When a neutral Hf-on-Zr antisite (site 3 of 3) in HfZr6N7 [C2/m] (28-atom cell) is calculated with r2SCAN+D3(BJ), the electronic DOS in a window of about ±0.4 eV centered on the Fermi energy is 0.301 states/eV per atom.

When substitutional Ir on the Nb site (site 2 of 2) in NbSe₂ [P6₃/mmc] (1 of 12 replaced) is calculated with HSE06+D3(BJ), the electronic DOS in a window of about ±0.4 eV centered on the Fermi energy is 0.493 states/eV per atom.

When a neutral Ca-on-Pd antisite (site 2 of 4) in CaMg2Pd9 [P4/mmm] (24-atom cell) is calculated with r2SCAN, the electronic DOS in a window of about ±0.4 eV centered on the Fermi energy is 0.627 states/eV per atom.

When a neutral F interstitial in Sn₂GeSiO₈ [Imm2] (36-atom simulation cell, with respect to the elemental phases) is calculated with r2SCAN+D3(BJ)-ATM (remark: doubtful: it includes the strain energy of another functional's geometry), the ΔEf is 1.46 eV.

We ran PBEsol on YRh₂GaSi [P4/nmm] and found that its electronic DOS in a window of about ±0.4 eV centered on the Fermi energy is 0.561 states/eV per atom.

When substitutional Te on the S site (next to 2 Sn and 1 Ti) in a sheet of TiSn₃S₂Se₆ (12.5% Te-doped) is calculated with AM05, the ionisation energy is 5.91 eV.

We ran GFN1-xTB (tight binding) on ZnPb₄Se₄Te [I4mm] and found that its volume is 26.4 Å^3/atom.

When substitutional Au on the Sb site in tetradymite-type Sb₂SeTe₂ (1 of 14 replaced) is calculated with mBEEF, the computed maximum gap around the Fermi energy is 0.342 eV and the computed energy gap between occupied and unoccupied states is 0.000 eV. As measured, undoped Sb2SeTe2 (R-3m) has a band gap of 0.34 eV (296 K, optical transmission).

We ran r2SCAN on substitutional Sn on the In site in La₂ScInO₆ [P2₁/c] (1 of 4 replaced) and found that its cell parameter a is 8.219 Å, its cell parameter along the b axis is 5.713 Å, its c-axis lattice parameter is 5.887 Å, its mean dopant-site bond length (CN = 6) is 2.164 Å and its volume change per atom is 0.855 %.

We ran r2SCAN on Cu₇GaAl₄ [P-1] and found that its cell parameter a is 4.643 Å, its cell parameter along the b axis is 5.182 Å, its c-axis lattice parameter is 6.504 Å, its D_calc is 6.776 g/cm3, its avg. NN distance rNN is 2.530 Å and its minimum interatomic distance is 2.500 Å.

We ran HSE06 on a neutral H interstitial in Pt₉NiSi₅ [I-4m2] (periodic cell with 30 atoms) and found that its electronic DOS in a window of about ±0.4 eV centered on the Fermi energy is 0.242 states/eV per atom.

We ran r2SCAN+D3(BJ) on Cs₂CaI₄ [I4/mmm] and found that its ΔHf is -2.04 eV per atom.